Simulation summary

PBEsol gives Pt2ScY (space group P4/mmm) a compression modulus of 136 GPa.
PBEsol gives Cd2KMg2P3 (space group R-3m) (remark: without LO-TO splitting) a highest-frequency Γ mode without LO–TO splitting of 377 cm-1.
rVV10 predicts that Cr2S6Ta (space group C2/m) has a calculated VBM–CBM gap of 0.00 eV.
Measurements on unstrained In2Te3 (F-43m) find a volume of 35.18 Å³/atom (diffraction). HSE06+D3(BJ) predicts that Bi2Te3-type In2Te3 (space group R-3m) (under uniaxial strain of -1.2% in the [0001] direction) has an average volume per atom of 28.8 Å³ per atom.